Simulation summary

Janus SnSeS, T/K = 300 by r2SCAN+rVV10 -> lattice thermal conductivity (κl) along [100] 12 W/mK, b-direction phonon thermal conductivity kph 12 W/mK, phonon thermal conductivity parallel to c 1.9 W/mK
Ag3Sn (space group I4/mmm) by r2SCAN -> Tc with μ* = 0.10 0.58 K, Tc with μ* = 0.16 0.11 K
ScSiSe3 (space group R-3), T/K = 300 by r2SCAN+rVV10 -> lattice contribution to the thermal conductivity 7.7 W/mK, phonon thermal conductivity of the isotopically pure crystal 8.0 W/mK, lattice thermal conductivity including grain-boundary scattering (100 nm grains) 4.3 W/mK, phonon thermal diffusivity 5.0 mm²/s, isochoric heat capacity per unit volume 1.55 MJ/(m³ K), anharmonic linewidth/frequency (heat-capacity-weighted, %) 0.93
samarium copper antimonide Sm3Cu3Sb4 (space group I-43d), T/K = 600 by r2SCAN -> lattice contribution to the thermal conductivity 1.2 W/mK, phonon thermal conductivity of the isotopically pure crystal 1.3 W/mK, lattice thermal conductivity including grain-boundary scattering (100 nm grains) 1.0 W/mK, phonon thermal diffusivity 0.67 mm²/s, isochoric heat capacity per unit volume 1.82 MJ/(m³ K), anharmonic linewidth/frequency (heat-capacity-weighted, %) 2.6
TlHgCl3 (space group Pnma), holes by HSE06+SOC -> Seebeck coefficient (1e+18 cm⁻³ doping, 300 K) 614 uV/K, Seebeck coefficient (1e+19 cm⁻³ doping, 300 K) 416 uV/K, Seebeck coefficient (1e+20 cm⁻³ doping, 300 K) 221 uV/K, Seebeck coefficient (1e+21 cm⁻³ doping, 300 K) 63 uV/K
Cu3SbSe4 (space group P-43m), T/K = 300 by r2SCAN (remark: metallic, and in good metals electrons carry most of the heat; the lattice part leaves out scattering by electrons, so may be too high) -> lattice contribution to the thermal conductivity 5.0 W/mK, phonon thermal conductivity of the isotopically pure crystal 5.0 W/mK, lattice thermal conductivity including grain-boundary scattering (100 nm grains) 2.8 W/mK, phonon thermal diffusivity 2.8 mm²/s, isochoric heat capacity per unit volume 1.76 MJ/(m³ K), anharmonic linewidth/frequency (heat-capacity-weighted, %) 3.3; vs measured: Cu3SbSe4 (I-42m): thermal conductivity 3.11 W/(m K) (polycrystal, 300 K, laser flash)
nowackiite (Zn3Cu6As4S12) by r2SCAN -> energy above the convex hull 32 meV atom⁻¹, cohesion energy 3.42 eV/atom, theoretical density 4.40 g/cm3; vs measured: density 4.3 g/cm³ (nowackiite, single crystal, calculated from cell, X-ray)
AgInSnS4 (space group Imma), electrons by HSE06+SOC -> Seebeck coefficient (1e+18 cm⁻³ doping, 900 K) -444 uV/K, Seebeck coefficient (1e+19 cm⁻³ doping, 900 K) -255 uV/K, Seebeck coefficient (1e+20 cm⁻³ doping, 900 K) -126 uV/K
calcite-type ScBO3 (space group R-3c), at 300 K by r2SCAN -> percentage ratio of third-order to harmonic forces under classical thermal sampling 14, percentage of the inverse lifetime of heat-carrying phonons due to four-phonon collisions 5, 100 × κC/(κP + κC) 2
W2C (space group P-31m) by r2SCAN -> SC gap 2.2 meV, relative spread of the superconducting gap 29 %, London penetration length 57 nm, coherence length in the superconducting state 22 nm, renormalized Sommerfeld coefficient γ0(1 + λep) 8.1 mJ/(K² mol of formula units), sum of the spin-up and spin-down DOS at the Fermi energy 0.54 per eV per atom
MnSn2F6 (space group C2/c) by r2SCAN+U+rVV10 -> volume magnetization μ0M 0.38 T
strontium magnesium osmium oxide Sr2MgOsO6 (space group I4/m) by r2SCAN -> first moment of the normalized phonon density of states 322 cm-1, Debye temperature ΘD based on the mean phonon frequency ⟨ω⟩ 617 K, maximum phonon gap width Δω_max 66 cm-1, ZPE 59.8 meV atom⁻¹, specific heat at constant volume at 298 K 0.409 J g⁻¹ K⁻¹
Sr2Ba3Si2N6 (space group C2/c) by r2SCAN -> theoretical energy band gap 1.64 eV
Nb4VO12 (space group P1) by r2SCAN+U and HSE06 -> highest longitudinal piezoelectric constant e 3.65 C/m², maximum longitudinal piezoelectric coefficient d33* 25.8 pC/N, maximum shear piezoelectric charge constant 45.1 pC/N, absolute value of the hydrostatic piezoelectric modulus dh 14.5 pC/N, maximum longitudinal piezoelectric voltage coefficient g33* 64.8 mV m/N, maximum piezoelectric coupling k² for the thickness mode 20.3 %
farringtonite Mg3(PO4)2 (space group P21/c), holes by HSE06+SOC (remark: The holes are so heavy that they may hop rather than move in bands, which the calculation assumes) -> Seebeck coefficient (1e+18 cm⁻³ doping, 600 K) 834 uV/K, Seebeck coefficient (1e+19 cm⁻³ doping, 600 K) 636 uV/K, Seebeck coefficient (1e+20 cm⁻³ doping, 600 K) 438 uV/K, Seebeck coefficient (1e+21 cm⁻³ doping, 600 K) 239 uV/K
cesium copper oxide CsCuO (space group Cmcm) by r2SCAN and r2SCAN+rVV10 -> ion-clamped dielectric constant 3.96, ionic dielectric constant ε_ion 4.98, real part of the refractive index 1.99, optical birefringence 0.580, reflectivity below the band gap 0.109, electronic polarizability 8.95 Å³ per formula unit
BaNi2(AsO4)2 (space group R-3), at 600 K by r2SCAN+U -> frequency at 50% cumulative lattice thermal conductivity for 100 nm grains 71 cm-1, frequency at 90% cumulative lattice thermal conductivity for 100 nm grains 241 cm-1
beta-Li2SO4 by r2SCAN -> static k value 4.4
BaYF5 (space group C2/c), electrons by r2SCAN+SOC -> Seebeck coefficient (1e+18 cm⁻³ doping, 900 K) -806 uV/K, Seebeck coefficient (1e+19 cm⁻³ doping, 900 K) -607 uV/K, Seebeck coefficient (1e+20 cm⁻³ doping, 900 K) -409 uV/K, Seebeck coefficient (1e+21 cm⁻³ doping, 900 K) -209 uV/K
Sm2TiO5 (space group Pnma) by r2SCAN -> vibrational free energy at 50 K 63 meV atom⁻¹, vibrational free energy at 100 K 62 meV atom⁻¹, vibrational free energy at 200 K 52 meV atom⁻¹, vibrational free energy at 298 K 35 meV atom⁻¹, vibrational free energy at 600 K -54 meV atom⁻¹, vibrational free energy at 1000 K -228 meV atom⁻¹
Cs2PtH4 (space group P42/mnm) by r2SCAN (remark: without LO-TO splitting) -> maximum zone-center phonon frequency (no LO-TO splitting) 2069 cm-1
AgYBaTeSe2 (space group Cmcm), holes by HSE06+SOC -> Seebeck coefficient (1e+18 cm⁻³ doping, 600 K) 530 uV/K, Seebeck coefficient (1e+19 cm⁻³ doping, 600 K) 335 uV/K, Seebeck coefficient (1e+20 cm⁻³ doping, 600 K) 160 uV/K, Seebeck coefficient (1e+21 cm⁻³ doping, 600 K) 48 uV/K
cobalt platinum iridium oxide CoPtIrO6 (space group P-31c) by r2SCAN+U -> average on-site harmonic force constant for cobalt 118 N/m, average on-site harmonic force constant for platinum 651 N/m, average on-site harmonic force constant for iridium 653 N/m, average on-site harmonic force constant for oxygen 235 N/m
As2TeSe2 (space group R3m) by HSE06+SOC -> undoped electrical conductivity over relaxation time at 600 K 0.0097 ×10¹⁸ per Ω m s, undoped electrical conductivity over relaxation time at 900 K 0.19 ×10¹⁸ per Ω m s